DFT results

CoNbRu₃Ti₃ [No. 38] | DFT-r2SCAN | a-axis length 3.078 Å | unit cell dimension b 8.708 Å | c lattice constant 8.701 Å | mass per unit volume 8.524 g/cc | average distance from each atom to its closest neighbor 2.645 Å
O₄RuW [No. 109] | SevenNet-0 (machine-learned potential) | incompressibility 232 GPa
H₆NiSb [No. 148], at 3 GPa | DFT-r2SCAN | density of states within about 0.2 eV of the Fermi energy 0.169 states/eV per atom
FeTe (ferrous telluride) [No. 194] | DFT-r2SCAN | cell volume per atom 20.0 Å³ per atom [expt.: volume = 17.67 Å³/atom (diffraction)]
Fe₂InSi [No. 123], on the lattice of Fe2AlSi | LDA (VWN) | density of states within about 0.2 eV of the Fermi energy 0.888 states/eV per atom | average Fermi velocity 2.350 10⁵ m/s | spin polarization near EF -27.79 % | maximum site-projected spin moment 0.169 Bohr magnetons
Cs₃F₆Ti [No. 139] | vdW-DF-cx | maximum site-projected spin moment 0.893 Bohr magnetons
CaGePdSn [No. 160] | vdW-DF2 | cell volume per atom 26.0 Å³ per atom
Ag₂F₈RhSr [No. 119], at 6 GPa | DFT-r2SCAN | magnetic moment per atom 0.08 μB per atom
GaRbTe₂ [No. 40] | DFT-r2SCAN | ΔEf -0.80 eV/atom
C18H18Cl2N2O2 [P-1], -2% biaxial strain in the (010) plane | r2SCAN+D3(BJ) | d_max from Cl to its first coordination shell 1.742 Å | out-of-plane strain ε⊥ for the (010) orientation 1.663 %
Sc4ZrN [C2/c] | DFT-r2SCAN | cell volume per atom 20.2 Å³ per atom
IrS₄Tl₄ [No. 12] | DFT-PBEsol | ΔEf -0.24 eV/atom
MnNi₂Pt [No. 123] | DFT-PBEsol (remark: doubtful) | magnetic moment per atom 1.18 μB per atom
hcp Cd [P63/mmc], at 4.5 GPa | DFT-PBEsol | frequency of the lowest Γ-point optical mode (negative values denote imaginary frequencies) 51.73 cm-1
NpPd₂Si₂ [No. 139], +3.6% biaxial strain in the (110) plane, other dimensions held | DFT-HSE06 (remark: not the ground state; doubtful: the cell isn't fully relaxed) | density of states within about 0.2 eV of the Fermi energy 0.495 states/eV per atom | spin polarization near EF -9.44 % | maximum site-projected spin moment 3.849 Bohr magnetons | strain energy Es 40.72 meV/atom | mean biaxial stress (tension positive) 9.334 GPa
Nb₁₂Ta₂Ti [No. 87], -0.75% uniaxial strain along [001] | DFT-r2SCAN | a-axis length 7.391 Å | c lattice constant 9.834 Å | mass per unit volume 9.426 g/cc | average distance from each atom to its closest neighbor 2.824 Å | d_min(Ta–first shell) 2.867 Å | d_max from Ta to its first coordination shell 2.885 Å
cubic double perovskite strontium nickel tungstate | LDA+U | magnetic moment per atom 0.20 μB per atom
O₅Sr₂Y₂ [No. 123] | DFT (LDA) | calculated Eg^dir 2.313 eV
Pt₃Ti₂ [No. 63], +2.4% uniaxial strain along [001] | TASK | density of states within about 0.2 eV of the Fermi energy 0.540 states/eV per atom
CCdCr₂ [No. 160] | HISS (remark: doubtful: the cell isn't fully relaxed) | magnetic moment per atom 1.67 μB per atom
ordered Sn₀.₂Si₀.₈ [No. 119] | DFT-HSE06 | calculated energy band gap 0.79 eV
Cd₂PbS₃ [No. 156] | DFT-r2SCAN | me* 0.72 m_e
BiSb₅Te₉ [No. 156] | rVV10 | calculated energy band gap 0.00 eV
Ni₂NpSi₂ [No. 139], +0.75% biaxial strain in the (110) plane | DFT-PBEsol (remark: doubtful) | strain energy Es 1.245 meV/atom | mean biaxial stress (tension positive) 1.830 GPa
BiLaO₆Pb₂ [No. 12] | SOGGA | ΔEf -1.63 eV/atom
Li2O [Fm-3m] | optB88-vdW | cell volume per atom 8.2 Å³ per atom [expt.: volume = 8.22 Å³/atom (diffraction)]
Be₃Mg₂SSe₄ [No. 160] | PET-OMat-S (machine-learned potential) | ΔEf -0.92 eV/atom
C₂N₂Se [No. 64], at 8 GPa | r2SCAN+D3(BJ) (remark: without LO-TO splitting) | highest phonon wavenumber at q = 0 (without LO–TO splitting) 2300 cm-1
Cl₆CsIrMg [No. 149] | DFT-PBEsol | ε(0) 5.4
FePt9Cu2 [P4/mmm] | DFT-PBEsol | a-axis length 3.845 Å | c lattice constant 11.53 Å | mass per unit volume 18.89 g/cc | average distance from each atom to its closest neighbor 2.711 Å
ordered W₀.₇₅Mo₀.₂₅S₂ [No. 44], -2% biaxial strain in the (010) plane | GFN1-xTB (tight binding) (remark: doubtful: it relaxed to a cell whose proportions differ from the given one's by over 8%) | directional harmonic mean hole mass ⟨1/mh*⟩⁻¹ 0.821 m_e | strain energy Es 10.01 meV/atom | mean biaxial stress (tension positive) -4.824 GPa
Sc2Rh4GaAl [P4/mmm] | rev-vdW-DF2 | ΔEf -1.05 eV/atom